| Compound | Space group | Case | Theory | Remark | Result | measured |
|---|---|---|---|---|---|---|
| B6N5P | No. 8 | under biaxial strain of +1.6% in the (001) plane | rev-vdW-DF2 | doubtful | density of states within about 0.4 eV of the Fermi energy 0.077 states/eV per atom; E_strain 7.573 meV per atom | - |
| zinc indate | No. 139 | - | r2SCAN meta-GGA | - | density of states within about 0.2 eV of the Fermi energy 0.087 states/eV per atom | - |
| ordered AlP0.6Sb0.4 | No. 160 | - | r2SCAN meta-GGA | - | formation energy from the elements -0.5 eV atom⁻¹ | - |
| tantalum monophosphide | No. 187 | under biaxial strain of +2.4% in the (0001) plane | r2SCAN meta-GGA | without LO-TO splitting | highest Γ-point phonon frequency 358 cm^-1 | unstrained TaP (I41md): highest zone-centre phonon 411 cm⁻¹ (single crystal, Raman at room temperature) |
| Ni8PI | No. 81 | using the Pd8PI cell parameters | DFT-LDA | - | density of states within about 0.2 eV of the Fermi energy 1.606 states/eV per atom; degree of spin polarisation around EF -54.49 %; maximum local spin moment 0.425 μ_B | - |
| α-Ti | P63/mmc | at 12 GPa | GGA-PBEsol | - | mean atomic volume 15 Å³/atom | Ti (P63/mmc) at ambient pressure: volume 17.66 Å³/atom (diffraction) |
| 4H-SiC | P63mc | -1.5% biaxial strain in the (0001) plane | GGA-PBE | - | lattice strain Δd/d0 of the (0001) planes 0.294 % | - |
| In2GaAl2Sb5 | No. 8 | under biaxial strain of -3% in the (001) plane | r2SCAN meta-GGA | - | a 14.37 Å; unit-cell edge length b 4.333 Å; c lattice constant 11.01 Å; volumetric mass density 5.254 g/cm³; mean nearest-neighbor separation 2.667 Å; d_min(Al–first shell) 2.629 Å | - |
| CdCuO2 | No. 123 | - | vdW-DF-C09 | - | mean atomic volume 11 Å³/atom | - |
| A15 trimolybdenum silicide | No. 223 | - | revPBE | - | calculated band-gap energy 0.0 eV | band gap 0 eV (a metal, no gap) |
| Ge2SiN4 | No. 9 | under biaxial strain of +2.4% in the (001) plane | GGA-PBEsol | - | distance from Ge to its farthest first-shell neighbor 1.892 Å; lattice strain Δd/d0 of the (001) planes -1.478 % | - |
| ZrSSe | P3m1 | +2.4% uniaxial strain along [11-20] | optB88-vdW | - | minimum optical phonon frequency ω_min at the Γ point (imaginary modes negative) 105.9 cm^-1 | - |
| Hf2TiO6 | No. 164 | - | SCAN | - | me* 2.15 m_e | - |
| gallium monosulfide | - | 2D sheet | r2SCAN meta-GGA | - | mean nearest-neighbor separation 2.342 Å; thickness excluding van der Waals radii 4.602 Å; a 3.601 Å; average distance from the S site to its 3 nearest neighbors 2.342 Å | - |
| MnRu2Al | No. 139 | - | r²SCAN+rVV10 | - | calculated band-gap energy 0.0 eV | - |
| zinc-blende boron monophosphide | No. 216 | -3% uniaxial deformation along [111] | DFT-LDA | - | mean atomic volume 11 Å³/atom | unstrained BP (F-43m): volume 11.68 Å³/atom (diffraction) |
| Ba2VOsO6 | P-3m1 | - | PBE+U | - | maximum local spin moment 1.720 μ_B | - |
| Tl2LaLuS4 | No. 12 | - | GGA-PBE | - | average distance from the Tl site to its 6 nearest neighbors 3.296 Å | - |
| ordered Mo0.75W0.25Se2 | No. 44 | under biaxial strain of +3.6% in the (010) plane | PET-OMat-S+D3(BJ) (machine-learned potential) | - | mean atomic volume 21 Å³/atom | - |
| ZrTi6PtSi8 | No. 6 | - | GGA-PBEsol | - | calculated band-gap energy 0.0 eV | - |
| CoNiSi4 | No. 166 | under biaxial strain of -2% in the (0001) plane | r2SCAN meta-GGA | - | density of states within about 0.2 eV of the Fermi energy 0.164 states/eV per atom; E_strain 13.54 meV per atom; ⟨σ∥⟩ (tension positive) -8.641 GPa | - |
| tetragonal tungstia | No. 130 | - | PET-OMAD-S (machine-learned potential) | - | mean atomic volume 14 Å³/atom | volume 13.74 Å³/atom (diffraction) |
| AlTlS2 | No. 194 | using the ScTlS2 cell parameters | B3LYP | - | calculated Eg (direct) 2.691 eV | - |
| NaBiF2Br2 | No. 99 | using the NaBiF2Cl2 cell parameters | PBE0 | - | calculated Eg (direct) 3.434 eV | - |
| Si3C5 | No. 215 | - | LAK | - | formation energy from the elements 0.1 eV atom⁻¹ | - |
| Hf3Pt | No. 194 | - | r2SCAN meta-GGA | - | density of states within about 0.2 eV of the Fermi energy 0.900 states/eV per atom | - |
| CoAuSn8 | No. 21 | - | r2SCAN meta-GGA | - | formation energy from the elements 0.0 eV atom⁻¹ | - |
| Lu2PN | P4/mmm | - | GGA-PBE | - | formation energy from the elements -1.3 eV atom⁻¹ | - |
| awaruite (Ni3Fe) | - | - | SevenNet-0 (machine-learned potential) | - | compression modulus 174 GPa | - |
| cubic perovskite barium metatitanate | - | under biaxial strain of +0.75% in the (110) plane | rigid-ion Morse (force field) | - | E_strain 1.536 meV per atom; ⟨σ∥⟩ (tension positive) 2.530 GPa | - |
| Ga2AlBP4 | R3m | - | DFT-LDA | - | mean atomic volume 18 Å³/atom | - |
| TaTiPd2Si4 | Pm | - | MACE-MPA-0 (machine-learned potential) | - | mean atomic volume 15 Å³/atom | - |